Formula & Space group & System & Method & Remark & Result & measured \\
\hline
BiSbSeTe2 & R3m & - & PET-MAD-S 1.6+D3(BJ) (machine-learned potential) & - & shear modulus (Hill average) 18.91 GPa; Young's modulus (Hill average) 47.29 GPa; elastic constant C11 68.13 GPa; elastic constant C12 20.12 GPa; elastic constant C13 19.21 GPa; elastic constant C33 39.91 GPa & - \\
Cd3HgZn2S6 & Cm & +1.2% uniaxial strain along [100] & PET-OMat-S (machine-learned potential) & - & energy relative to the unstrained cell 0.661 meV/atom; uniaxial stress, positive in tension 0.732 GPa & - \\
Rb4CoAuC4 & P-3m1 & - & MACE-MPA-0 (machine-learned potential) & - & shear modulus (Hill average) 14.56 GPa; Young's modulus (Hill average) 37.52 GPa; elastic constant C11 31.18 GPa; elastic constant C12 14.21 GPa; elastic constant C13 5.29 GPa; elastic constant C33 227.6 GPa & - \\
CsRbGeBrI5 & Imm2 & - & GGA-PBEsol & - & volume 38.7 Å³ per atom & - \\
ScBi & Fm-3m & in the unit cell of ScSb & GGA-PBE & - & density of states within about 0.2 eV of the Fermi level 0.191 states/eV per atom; mean Fermi velocity 7.006 10⁵ m/s & - \\
L12 NiPt3 & Pm-3m & -3.6% biaxial strain in the (110) plane, other dimensions held & GGA-PBE & - & net moment 0.00 μB per atom & - \\
Mn3CuO4 & R-3m & - & GGA-PBEsol & - & volume 10.0 Å³ per atom & - \\
TaNbS5 & Pm & - & GGA-PBE & - & density of states within about 0.2 eV of the Fermi level 0.577 states/eV per atom & - \\
La2ScTiO6 & Pm & in the unit cell of La2LuScO6 & GGA-PBEsol & - & net moment 0.10 μB per atom & - \\
W & - & - & GGA-PBEsol & - & density of states within about 0.2 eV of the Fermi level 0.452 states/eV per atom; mean Fermi velocity 8.079 10⁵ m/s; shear modulus (Hill average) 158.3 GPa; Young's modulus (Hill average) 408.3 GPa; elastic constant C11 547.5 GPa; elastic constant C12 211.3 GPa & shear modulus 150 GPa (soft), Young's modulus 407 GPa (bcc, 298 K), C11 523 GPa (cubic, single crystal, 298 K, adiabatic), C12 200 GPa (single crystal, 298 K) \\
TiZrC2 & P4/nmm & - & r²SCAN & doubtful: it includes the strain energy of another functional's geometry & energy of formation -0.97 eV per atom & - \\
P2Se5 & Fdd2 & - & optB88-vdW & - & calculated smallest direct gap 0.285 eV & - \\
ThAl & Cmcm & +3.6% [100] uniaxial strain, lateral dimensions fixed & GGA-PBEsol & - & density of states within about 0.2 eV of the Fermi level 1.014 states/eV per atom; mean Fermi velocity 3.458 10⁵ m/s; energy relative to the unstrained cell 9.465 meV/atom; uniaxial stress, positive in tension 3.341 GPa & - \\
PtAs2 & C2/c & - & HSE06 & - & calculated smallest direct gap 1.090 eV & - \\
CrMn2Ni3P3 & Amm2 & - & PET-OMat-S (machine-learned potential) & - & volume 11.5 Å³ per atom & - \\
Cd3Hg2Se5 & I-4m2 & (110) plane strained biaxially by -3.6%, remaining dimensions unchanged & GGA-PBEsol & - & mean distance to the nearest neighbour 2.580 Å; shortest distance from Se to its first shell of neighbours 2.575 Å; longest distance from Se to its first shell of neighbours 2.597 Å & - \\
Na2H4NiSe2O10 & P-1 & (100) plane strained biaxially by +2%, remaining dimensions unchanged & GGA-PBE & doubtful: the differences between the cells may be largely numerical noise or rounding & hole mass (harmonic mean over directions) 7.369 m_e & - \\
L12 MgAg3 & Pm-3m & +1.5% biaxial strain in the (001) plane & EAM (force field) & - & energy relative to the unstrained cell 0.977 meV/atom; mean in-plane stress, positive in tension 0.526 GPa & - \\
hexagonal close-packed Mo & - & - & GGA-PBE & - & volume 16.1 Å³ per atom & Mo (Im-3m): volume 15.58 Å³/atom (diffraction) \\
HfZrMo2N4 & C2 & - & GGA-PBE & - & density of states within about 0.4 eV of the Fermi level 0.366 states/eV per atom & - \\
Zr2Sn2SSe7 & Cm & - & PBE+D3(BJ) & - & lattice constant a 24.46 Å; lattice constant b 3.746 Å; lattice constant c 6.681 Å; density 5.617 g/cm³; mean distance to the nearest neighbour 2.663 Å; β of the conventional cell 104.0 ° & - \\
CuGaO2 & R3m & - & LDA & - & energy of formation -1.34 eV per atom & - \\
Pb2HfSnO6 & P4/mmm & - & r²SCAN+rVV10 & doubtful & hole mass (harmonic mean over directions) 1.621 m_e & - \\
Ga3AlP4 & P3m1 & -2% uniaxial deformation along [0001] & GGA-PBEsol & - & lattice constant a 3.853 Å; lattice constant c 12.39 Å; density 3.751 g/cm³; mean distance to the nearest neighbour 2.341 Å; shortest distance from P to its first shell of neighbours 2.338 Å; longest distance from P to its first shell of neighbours 2.351 Å & - \\